First-principles data

We ran PBEsol on La6In2CN (Fm-3m) and found that its formation energy is -0.63 eV/atom.
We ran r²SCAN on a Mn atom occupying a Cu lattice site (Mn_Cu) in InCuSiTe4 (I-4) (1 out of 5) (remark: doubtful: the moment doesn't fit the electron count, so bands are partly filled on this k-mesh) and found that its total magnetization of the cell is 4.75 μB and its max. atomic spin moment ms is 4.415 μB.
When Ag5Pd2 (C2/c) is calculated with PET-OMat-S (machine-learned potential) (remark: without LO-TO splitting), the top zone-centre optical mode is 173 cm-1.
When a neutral Mg vacancy defect (v_Mg) in SnIn2MgO6 (R3) (supercell of 40 atoms) is calculated with GW (G0W0 from r2SCAN), the theoretical largest spacing between adjacent energy levels near the Fermi level is 1.889 eV.
We ran BEEF-vdW on a neutral C vacancy defect (v_C) in GaTi3C (Cmmm) (supercell of 30 atoms) and found that its near-Fermi-level density of states (DOS, window half-width ≈ 0.4 eV) is 0.832 states/eV per atom.
We ran LDA on RuTaTi4(110) surface (C2/m) (11.6 Å slab) (remark: doubtful: it includes the strain energy of another functional's geometry) and found that its surface energy γ is 2.39 J m-2.
Measurements on NaAsS2 (P21/c) find a volume of 23.00 Å³/atom (diffraction). When NaAsS2 (C2/c) is calculated with HSE06, the volume is 22.8 Å³/atom.
We ran r²SCAN on a (110) thin film of Zn2HfSc (thickness ≈ 9 Å) and found that its work function Φ is 4.08 eV.
When the (010) surface of Ag2AlTe3 (Cc) (19.9 Å film) is calculated with LDA, the work function Φ is 5.47 eV.
We ran LDA on the (10-10) surface of NiGaF6 (R-3) (5.6 Å film) and found that its max. atomic spin moment ms is 1.949 μB.
We ran rVV10 on a sheet of Al2Se3 (P3m1) (1 layer) (remark: doubtful) and found that its EA is 5.01 eV.
We ran PBEsol on Zn2MgCaSe4 (Amm2) and found that its CBM effective mass is 0.17 m0.
When Hf substituting for Ti (15-fold site) in Ti2Nb4Co7 (R3m) (1 in 8) is calculated with PBEsol, the near-Fermi-level density of states (DOS, window half-width ≈ 0.4 eV) is 1.245 states/eV per atom, the spin polarization around the Fermi energy is -5.85 %, the total magnetization of the cell is 7.244 μB and the max. atomic spin moment ms is 0.813 μB.
We ran LDA on NiMnBaP2 (I-4m2) and found that its near-Fermi-level density of states (DOS, window half-width ≈ 0.4 eV) is 0.604 states/eV per atom.
We ran PBEsol on NiMgN(110) surface (P4/mmm) (8.8 Å slab) and found that its work function Φ is 4.12 eV.
When IrLaMgSi2 (I-4m2) is calculated with vdW-DF2 (remark: doubtful: it includes the strain energy of another functional's geometry), the formation energy is -0.58 eV/atom.